GGA-PBE predicts that Mg3ZnS2Se2 [No. 139] (+2.25% uniaxial deformation along [100]) has a volume of 19.3 Å3/atom.

r²SCAN gives anatase-type ZrO2 a relative energy vs. the Pnma polymorph of -173.3 meV/atom.

LAK gives a freestanding sheet of PbSe a conduction band minimum below the vacuum level of 2.64 eV.

PBEsol+D3(BJ) gives Bi4AsO4I [C2/m] (+2.25% uniaxial strain along [100], other dimensions held) a strain energy of 3.559 meV/atom and a tension-positive uniaxial stress of 2.561 GPa.

RPBE gives SrCaTiMnO6 [Pmmm] (remark: doubtful: the gap is so narrow that the bands may be crossed or inverted) a theoretical energy gap of 0.13 eV.

MACE-MPA-0 (machine-learned potential) predicts that MnSnNSb [No. 156] (remark: without LO-TO splitting) has a highest phonon wavenumber at q = 0 (without LO–TO splitting) of 496 cm^-1.

In the lab, GaAl3O6 (alloy, R-3c) shows a band gap of 7.88 eV (film, XPS energy-loss onset). LDA predicts that GaAl3O6 [No. 146] has a theoretical minimum direct energy gap of 4.874 eV.

LDA gives PtReS3Se [P3m1] (remark: doubtful: it includes the strain energy of another functional's geometry) a formation enthalpy of -0.18 eV per atom.

GGA-PBEsol predicts that hexagonal-diamond Ge (+1% uniaxial deformation along [11-20]) has a lowest optical phonon frequency at Γ (imaginary shown as negative) of 46.34 cm^-1.

PET-MAD-S 1.6 (machine-learned potential) predicts that Al2NP [No. 156] (biaxially strained by -2% in the (0001) plane) has a volume of 14.5 Å3/atom.

GGA-PBE gives Si3V2CN4 [R-3m] a near-Fermi-level density of states (DOS, window half-width ≈ 0.2 eV) of 0.394 states/eV per atom.

WC gives Cu7GeSi [No. 156] (constrained to the Co7GeSi lattice) a near-Fermi-level density of states (DOS, window half-width ≈ 0.2 eV) of 0.232 states/eV per atom.